DFT results

| compound | symmetry | case | method | remark | result | observed |
|---|---|---|---|---|---|---|
| Ba2MgMoO6 | Fm-3m | - | mTASK | - | calculated band gap E_g 2.98 eV | band gap 2.7 eV (powder, diffuse reflectance) |
| Ti10Mn8FeMo | I4/mmm | - | MACE-MPA-0 (machine-learned potential) | without LO-TO splitting | top zone-centre optical mode 270 cm^-1 | - |
| Ti2NbCo3 | Amm2 | at 5 GPa | DFT-PBEsol | - | distance from titanium to the furthest atom in its first coordination sphere 2.854 angstrom; volume strain ε_V -2.817 % | - |
| Sc3Ni2Ag3 | P-62m | - | DFT-r2SCAN | - | density of states within about 0.2 eV of the Fermi energy 0.673 states/eV per atom; G_H 37.60 GPa; Young's modulus (Voigt–Reuss–Hill average) 100.2 GPa; single-crystal elastic constant C11 161.6 GPa; single-crystal elastic constant C12 83.97 GPa; single-crystal elastic constant C13 74.43 GPa | - |